{"formula": "YAgSSe", "sg": "R3m", "case": "fixed NaYSSe cell", "xc": "PBEsol", "computed smallest direct gap [eV]": 2.102}
{"formula": "SnCdPb2S4", "sg": "R-3m", "xc": "HSE06", "computed smallest direct gap [eV]": 0.810}
{"formula": "Zn2Mg3S3Se2", "sg": "R3m", "case": "at a pressure of 1 GPa", "xc": "HSE06", "computed smallest direct gap [eV]": 3.202}
{"formula": "AlScF6", "sg": "Fm-3m", "xc": "HSE06", "computed smallest direct gap [eV]": 9.198}
{"formula": "ordered Mg0.5Zn0.5O", "sg": "R3m", "expt.": "Mg0.5Zn0.5O (alloy, P63mc): band gap 4.5 eV (film)", "xc": "HSE06", "computed smallest direct gap [eV]": 3.259}
{"formula": "arsenic triselenide", "sg": "R-3m", "case": "+1.2% isotropic strain within the (0001) plane", "expt.": "unstrained As2Se3 (phase not stated): smallest direct gap 2.2 eV (single crystal, optical absorption and photoconduction)", "xc": "HSE06+D3", "computed smallest direct gap [eV]": 0.826, "energy relative to the unstrained cell [meV/atom]": 2.654, "mean in-plane stress, positive in tension [GPa]": 1.562}
{"formula": "ordered Zn0.8Hg0.2Te", "sg": "R3m", "xc": "PBEsol", "computed smallest direct gap [eV]": 0.423}
{"formula": "Cd3Se2Te", "sg": "C222", "xc": "HSE06", "computed smallest direct gap [eV]": 1.358}
{"formula": "ordered Mg0.5Cd0.5O", "sg": "R3m", "case": "+1.2% isotropic strain within the (0001) plane", "xc": "r2SCAN", "computed smallest direct gap [eV]": 1.200}
{"formula": "YSH", "sg": "P-6m2", "case": "-0.8% isotropic strain within the (11-20) plane", "xc": "DD-r2SCANH", "computed smallest direct gap [eV]": 3.255}
{"formula": "PtLaI", "sg": "P-3m1", "case": "+2.25% isotropic strain within the (0001) plane", "xc": "M06-SX", "computed smallest direct gap [eV]": 1.449}
{"formula": "alpha-tin monosulfide", "sg": "Pnma", "case": "-1.5% strain applied along the [010] axis", "expt.": "unstrained SnS (orthorhombic puckered-layer (Pmcn), Pnma): smallest direct gap 1.28 eV (300 K, polarized reflection/transmission)", "xc": "HSE06", "computed smallest direct gap [eV]": 1.678, "energy relative to the unstrained cell [meV/atom]": 0.842, "uniaxial stress, positive in tension [GPa]": -0.711}
{"formula": "ZnTe", "sg": "F-43m", "case": "+2.4% uniaxial strain along [001], other dimensions held", "expt.": "unstrained ZnTe (zincblende, F-43m): band gap 2.28 eV (300 K)", "xc": "HSE06", "computed smallest direct gap [eV]": 2.076}
{"formula": "scheelite lutetium niobate", "sg": "I41/a", "xc": "r2SCAN+D3(BJ)", "computed smallest direct gap [eV]": 4.298}
{"formula": "anatase (titanium dioxide)", "case": "+0.75% strain applied along the [100] axis", "expt.": "unstrained TiO2 (anatase, I41/amd): smallest direct gap 3.5 eV", "xc": "GFN1-xTB (tight binding)", "computed smallest direct gap [eV]": 1.748}
{"formula": "Cd2Zn3O5", "sg": "Cm", "case": "+2.4% uniaxial strain along [100], other dimensions held", "expt.": "Cd0.4Zn0.6O (alloy, wurtzite, P63mc): optical gap 2.95 eV (direct, electrodeposited polycrystalline film, optical transmission)", "xc": "DD-RSH-CAM", "computed smallest direct gap [eV]": 2.367}
{"formula": "TlRbS", "sg": "R3m", "xc": "PBEsol", "computed smallest direct gap [eV]": 1.631}
{"formula": "cubic diamond (carbon)", "case": "-0.5% strain applied along the [110] axis", "expt.": "unstrained C (diamond, Fd-3m): smallest direct gap 7.4 eV (single crystal, 300 K, type IIa, optical)", "xc": "GFN1-xTB (tight binding)", "computed smallest direct gap [eV]": 5.946}
{"formula": "CdH4O2Br2", "sg": "C2/m", "case": "fixed MgH4O2Br2 cell", "xc": "evGW@r2SCAN", "computed smallest direct gap [eV]": 6.821}
{"formula": "MgNaBN2", "sg": "I-4m2", "xc": "DD-RSH-CAM", "computed smallest direct gap [eV]": 5.642}
{"formula": "B4P2AsSb", "sg": "P-4m2", "xc": "r2SCAN", "computed smallest direct gap [eV]": 0.957}
{"formula": "LiZrRhPb", "sg": "F-43m", "case": "on the lattice of LiZrRhSn", "xc": "HSE12s", "computed smallest direct gap [eV]": 2.295}
{"formula": "LiRbS", "sg": "F-43m", "xc": "HSE06", "computed smallest direct gap [eV]": 3.494}
{"formula": "InScNa2I6", "sg": "R3", "xc": "r2SCAN+SOC", "computed smallest direct gap [eV]": 1.984}